Formula	Symmetry	Case	Functional	Remark	Volume [Å³ per atom]	measured
trigonal rubidium lead thallium bromide (RbPbTlBr6)	#149	biaxially strained by -0.75% in the (11-20) plane	PBEsol+D3	doubtful: it relaxed to a cell whose proportions differ from the given one's by over 8%	36	-
baddeleyite-type NbNO	-	biaxially strained by +0.5% in the (010) plane	OFR2	-	11	unstrained NbNO (P21/c): volume 10.65 Å³/atom (diffraction)
rhombohedral lead selenide (PbSe)	#166	-	PET-OMAD-S (machine-learned potential)	-	28	PbSe (Fm-3m): volume 28.71 Å³/atom (diffraction)
monoclinic PbTiAlSnO6	#6	-	DFT-PBEsol	-	12	-
tetragonal potassium cadmium indium selenide (KCd2InSe4)	#121	-	MACE-MPA-0 (machine-learned potential)	-	33	-
cubic ordered Mg0.25Cd0.75Te	#215	-	DFT-PBEsol	-	34	-
tetragonal TiPtAu intermetallic	#107	-	MACE-MPA-0 (machine-learned potential)	-	17	-
orthorhombic Zn4OS3	#31	-	DFT-r2SCAN	-	17	-
rhombohedral gallium carbide (Ga3C)	#166	-	BEEF-vdW	-	15	-
orthorhombic MgZr3Pt2CuAl2	#38	-	PET-OMat-S (machine-learned potential)	-	18	-
tetragonal barium rhodium silicide (BaRhSi3)	#107	-	r2SCAN+SOC	-	19	-
tetragonal zirconium titanium silver nitride (ZrTi2AgN)	#123	-1% strain applied along the [110] axis	DFT-HSE06	-	15	-
rhombohedral BaSrBiVO6	#146	-	SCAN	-	15	-
tetragonal gold aluminum telluride (AuAlTe2)	#122	-	MS1	-	29	-
Pt	Fm-3m	+2% uniaxial strain along [001]	DFT-HSE06	-	15	unstrained Pt (Fm-3m): volume 15.09 Å³/atom (diffraction)
Hf3NbCN2	I4mm	-	MACE-MPA-0 (machine-learned potential)	-	13	-